Simulation summary

Q: What does GGA-PBEsol give for the (11-20) surface of Ga2AlAsSb2 (P3m1) (4.2 Å film)?
A: The surface energy is 0.49 J/m2.

Q: What does PBE+D3 give for a 2D form of monoclinic InSe (layer count 1)?
A: The mean electron effective mass is 0.32 m_e.

Q: What does GGA-PBE give for a (110) slab of Heusler LuCu2In (No. 225) (slab thickness = 4.6 Å)?
A: The work function is 3.71 eV.

Task: estimate the GGA-PBE result for body-centered cubic Pd.
Answer: density of states within about 0.4 eV of the Fermi level 1.290 states/eV per atom, elastic constant C11 147.8 GPa, elastic constant C12 172.7 GPa and elastic constant C44 94.12 GPa

Task: estimate the GGA-PBEsol result for a neutral Al vacancy (site 3 of 3) in ScAl3O6 (R3) (40-atom cell).
Answer: computed widest gap near the Fermi level 4.976 eV and computed gap between filled and empty levels 0.000 eV

Task: estimate the GGA-PBE result for a (100) slab of monoclinic RuNiGe2 (No. 4) (slab thickness = 9.4 Å).
Answer: computed band gap 0.00 eV

Task: estimate the r2SCAN+rVV10 result for a (100) slab of tetragonal LaPd2Sb2 (No. 129) (slab thickness = 4.7 Å) (remark: doubtful: it includes the strain energy of another functional's geometry).
Answer: surface energy 0.88 J/m2

Q: What does HSE give for a (110) slab of 3C-SiC (H-passivated thin film, t = 4.6 Å)?
A: The computed smallest direct gap is 3.885 eV.
Experiment gives bulk SiC (3C, F-43m) a smallest direct gap of 6.0 eV (298 K).

Q: What does GGA-PBE give for a (11-20) slab of rhombohedral GaAlSbBi (No. 160) (slab thickness = 6.7 Å)?
A: The surface energy is 0.42 J/m2.

Q: What does PET-MAD-S 1.6 (machine-learned potential) give for CuAu-ordered Ga2AsP (P-4m2)?
A: The energy of mixing from GaP and GaAs in the F-43m structure is 9.967 meV/atom.

Q: What does r²SCAN give for a (100) slab of monoclinic NbP2 (No. 12) (slab thickness = 7.7 Å)?
A: The mean distance to the nearest neighbour is 2.380 Å, the distance between the film's outermost nuclei is 6.135 Å and the shortest distance between two atoms is 2.151 Å.

Task: estimate the GGA-PBEsol result for trigonal AuCuSn2 (No. 164).
Answer: lattice constant a 4.226 Å, lattice constant c 5.250 Å, density 10.18 g/cm³, mean distance to the nearest neighbour 2.671 Å and shortest distance between two atoms 2.625 Å
As measured, it has a = 4.26, c = 5.269 Å (single crystal, X-ray diffraction).

Q: What does r2SCAN+rVV10 give for a (100) slab of orthorhombic Y3Ru (No. 62) (slab thickness = 7.2 Å)?
A: The work function is 2.68 eV.

Task: estimate the r²SCAN result for a (100) slab of orthorhombic AlGa2N3 (No. 44) (slab thickness = 7.9 Å).
Answer: ionization energy 5.79 eV

Task: estimate the GGA-PBE result for neutral interstitial H (H(i)) in orthorhombic ordered Sn0.25Si0.25Ge0.5 (No. 25) (32-atom host supercell).
Answer: largest shift of a host atom 0.477 Å

Task: estimate the r²SCAN result for a (010) slab of orthorhombic HfZrTiN3 (No. 44) (slab thickness = 4.4 Å).
Answer: density of states within about 0.2 eV of the Fermi level 0.482 states/eV per atom

Q: What does rev-vdW-DF2 give for tetragonal CuSn3O4 (No. 107)?
A: The volume is 17.4 Å³/atom.

Q: What does PBE+D3(BJ) give for a 2D form of trigonal VAsBr (No. 156) (layer count 1)?
A: The cleavage energy is 0.64 J/m2.

Q: What does GGA-PBEsol give for an O substitutional on N (ON) in monoclinic Ti2CN (No. 12) (dopant: O, 25%)?
A: The density of states within about 0.4 eV of the Fermi level is 0.353 states/eV per atom.

Task: estimate the HSE06@PBE result for the (0001) surface of beta-Si3N4 (P63/m) (4.4 Å film).
Answer: computed band gap 2.67 eV
As measured, bulk Si3N4 (amorphous) has a band gap of 5.0 eV (298 K).

Task: estimate the GFN1-xTB (tight binding) result for zinc-blende Sn0.5Ge0.5.
Answer: bulk modulus 65 GPa

Task: estimate the GGA-PBEsol result for a (11-20) slab of rhombohedral NaInSe2 (No. 166) (slab thickness = 5.9 Å).
Answer: computed smallest direct gap 0.960 eV

Q: What does GGA-PBEsol give for a (010) slab of orthorhombic AgInBi (No. 44) (slab thickness = 10.6 Å)?
A: The density of states within about 0.2 eV of the Fermi level is 0.562 states/eV per atom.

Q: What does GGA-PBE give for Cs2Tl2Cl3F3 (R3m)?
A: The formation energy is -1.81 eV/atom.